Computed values

Q: What does HISS give for a neutral As vacancy (site 1 of 5) in Ga2InB2As5 in #8 (30 atoms/cell)?
A: The theoretical widest gap near the Fermi level is 0.520 eV, the theoretical gap between filled and empty levels is 0.520 eV, the net spin moment of the cell is 1 μB and the largest spin moment on one atom is 0.445 μB.

Task: estimate the MS1 result for neutral Te on the Se site (site 3 of 3) in Pb6Se5Te in #47 (24 atoms/cell).
Answer: theoretical widest gap near the Fermi level 0.391 eV and theoretical gap between filled and empty levels 0.391 eV

In experiments on undoped SiC (24-layer polytype, R3m), the band gap is 2.73 eV (the lowest indirect exciton gap, at an unstated temperature).
Q: What does GGA-PBEsol give for O substituting for C (site 3 of 8) in 24R-SiC in #160 (12.5% O doping)?
A: The theoretical widest gap near the Fermi level is 0.458 eV and the theoretical gap between filled and empty levels is 0.458 eV.

Task: estimate the GGA-PBEsol result for neutral F in an interstitial position in FeRaTeO6 in #149 (27 atoms/cell) (remark: doubtful).
Answer: theoretical widest gap near the Fermi level 0.285 eV

Task: estimate the r²SCAN result for Cd substituting for Ge in Ge2N2O in Cm (1 in 12).
Answer: theoretical widest gap near the Fermi level 2.084 eV and theoretical gap between filled and empty levels 0.277 eV

Task: estimate the HSE03 result for Ti substituting for Al (site 6 of 6) in Al6As5Sb in P3m1 (1 in 24) (remark: doubtful).
Answer: theoretical widest gap near the Fermi level 0.803 eV

Task: estimate the HSE result for a neutral N vacancy (site 3 of 4) in Al2InN2P in #8 (36 atoms/cell).
Answer: theoretical widest gap near the Fermi level 1.082 eV and theoretical gap between filled and empty levels 0.000 eV

In experiments on undoped ZnSnO3 (R3c), the band gap is 3.4 eV.
Task: estimate the r²SCAN result for C substituting for O in LiNbO3-type ZnSnO3 in R3c (1 in 24).
Answer: theoretical widest gap near the Fermi level 1.156 eV and theoretical gap between filled and empty levels 1.156 eV